Compound	Space group	Case	Theory	Remark	Result	experimental value
zinc blende GaBi	-	(110) in-plane biaxial strain of -3%	revPBE	-	density of states within about 0.2 eV of the Fermi level 0.111 states/eV per atom; energy relative to the unstrained cell 13.22 meV/atom; mean in-plane stress, positive in tension -2.136 GPa	-
Ta₃NbO₁₀	Pm	at a pressure of 15 GPa	GGA-PBEsol	-	volume 13.0 Å³/atom	-
rock salt NbC	-	using the NbN cell parameters	AM05	-	density of states within about 0.2 eV of the Fermi level 0.341 states/eV per atom; mean Fermi velocity 8.536 10⁵ m/s	-
WMoS4	P-6m2	+3% biaxial strain in the (0001) plane	PBE+D3(BJ)	-	strain normal to the (0001) plane -0.951 %	-
HfTiNbN3	P3m1	-	WC	-	density of states within about 0.2 eV of the Fermi level 0.379 states/eV per atom	-
InAlSb₂	R3m	+6.75% shear, axes [11-20] and [0001]	GGA-PBE	-	mean distance to the nearest neighbour 2.730 Å; shortest distance from Al to its first shell of neighbours 2.693 Å; longest distance from Al to its first shell of neighbours 2.773 Å	-
As₂Te₃	-	nanosheet, uniaxially strained by -0.75% along a shortest lattice vector	HSE	-	computed smallest direct gap 1.254 eV	-
Cs₂HgTe₂	Pbam	using the Cs₂HgSe₂ cell parameters	PBE+D3(BJ)	doubtful	hole mass (harmonic mean over directions) 1.309 m_e	-
Zn2AsBr	P2	+0.8% biaxial strain in the (001) plane	PBE+D3(BJ)	-	longest distance from As to its first shell of neighbours 2.537 Å; strain normal to the (001) plane -0.469 %	-
PbSi₃	R3m	-	MACE-MPA-0 (machine-learned potential)	-	volume 25.1 Å³/atom	-
Ni₄AgCuSn₂	P4/mmm	+1.5% shear, axes [100] and [001]	GGA-PBE	-	mean distance to the nearest neighbour 2.599 Å; shortest distance from Sn to its first shell of neighbours 2.574 Å; longest distance from Sn to its first shell of neighbours 3.177 Å	-
Sr₃HfTiO₇	I4mm	+1.5% axial strain along [001] at fixed cross-section	GGA-PBEsol	-	mean distance to the nearest neighbour 2.139 Å; shortest distance from O to its first shell of neighbours 1.931 Å; longest distance from O to its first shell of neighbours 2.113 Å	-
InAlN₂	P-4m2	-	HSE03	-	computed band gap 2.06 eV	Al0.5In0.5N (alloy, wurtzite, P63mc): optical gap = 2.56 eV (film, sputtered on sapphire, degenerate n-type 10^20-10^21 cm-3, Burstein-Moss shifted)
La2O3	Pbcn	-	MACE-MPA-0 (machine-learned potential)	-	energy relative to the Ia-3 structure 70.69 meV/atom	-
TiSiO₄	Pnc2	(001) in-plane biaxial strain of -2%	r²SCAN	-	computed band gap 2.90 eV	-
CdHg₄Se₅	Imm2	-	r²SCAN	-	density 7.362 g/cm³; mean distance to the nearest neighbour 2.671 Å; lattice constant a 4.379 Å; lattice constant b 21.86 Å; lattice constant c 6.171 Å; mean distance from the Se site to its 4 nearest neighbours 2.677 Å	-
Zr₃Si₃N₈	R3	-	PET-OMat-S (machine-learned potential)	-	shear modulus (Hill average) 73.13 GPa; Young's modulus (Hill average) 188.3 GPa; elastic constant C11 212.1 GPa; elastic constant C12 87.69 GPa; elastic constant C13 104.5 GPa; elastic constant C33 352.0 GPa	-
PbSi₁₁	Cm	-	PET-MAD-S 1.6 (machine-learned potential)	-	formation energy 0.12 eV/atom	-
β-InSe	P6₃/mmc	-	PBE+D3	doubtful: the gap is so narrow that the bands may be inverted	hole mass (harmonic mean over directions) 0.102 m_e	InSe (γ, R3m): hole mass = 0.73 m_e (in the basal plane, photoluminescence)
Bi₂VAsO₈	I-4	+1.6% equibiaxial strain in (110), other strain components zero	GGA-PBE	doubtful	mean electron effective mass 2.40 m_e	-
Ba₂ZrFeO₆	Fm-3m	at a pressure of 6 GPa	GGA-PBEsol	-	net magnetic moment 0.20 μB/atom	-
zinc blende BP	F-43m	-	GGA-PBE	-	density 2.952 g/cm³; mean distance to the nearest neighbour 1.969 Å; lattice constant a 4.547 Å; mean distance from the B site to its 4 nearest neighbours 1.969 Å	density = 2.97 g/cm³ (cubic, theoretical density), a = 4.53 Å (cubic)
LiInOTe	Pmm2	-2.25% equibiaxial strain in (001), other strain components zero	r²SCAN	doubtful: it relaxed to a cell whose proportions differ from the given one's by over 8%	lowest optical phonon at the zone centre (negative if imaginary) 58.99 cm⁻¹	-
Mg₂CdZn₅O₈	Cm	(001) in-plane biaxial strain of -0.5%	r²SCAN	-	mean electron effective mass 0.24 m_e	-
beta-GaN	-	-	GW (G₀W₀@PBE)	-	computed smallest direct gap 2.595 eV	band gap = 3.3 eV (zincblende, 0 K, direct)
Ge₂CO₆	C2	-	PBE+rVV10L	-	mean electron effective mass 0.51 m_e	-
NbMo	Cmmm	(100) in-plane biaxial strain of +1.5%	PET-OMat-S (machine-learned potential)	-	energy relative to the unstrained cell 8.039 meV/atom; mean in-plane stress, positive in tension 5.021 GPa	-
Ti₄CdAlC₂	P-6m2	(10-10) in-plane biaxial strain of -1.6%	GGA-PBEsol	-	lattice constant c 13.78 Å; density 5.355 g/cm³; mean distance to the nearest neighbour 2.283 Å; shortest distance from Cd to its first shell of neighbours 2.978 Å; longest distance from Cd to its first shell of neighbours 3.056 Å; strain normal to the (10-10) plane 0.774 %	-
delta-TiH₂	Fm-3m	-	GGA-PBEsol	-	volume 7.0 Å³/atom	volume = 7.25 Å³/atom (diffraction)
Sn₂GeSe₃	P-3m1	(10-10) in-plane biaxial strain of +1.5%	GGA-PBEsol	-	volume 25.1 Å³/atom	-
CdZnSeTe	Pmm2	(001) in-plane biaxial strain of +1%	Stillinger-Weber (force field)	-	energy relative to the unstrained cell 1.282 meV/atom; mean in-plane stress, positive in tension 0.728 GPa	-
NaLiAg₂In₄S₈	C2	(001) in-plane biaxial strain of +3%	PBEsol+D3(BJ)	doubtful: it includes the strain energy of another functional's geometry	energy relative to the unstrained cell 14.00 meV/atom	-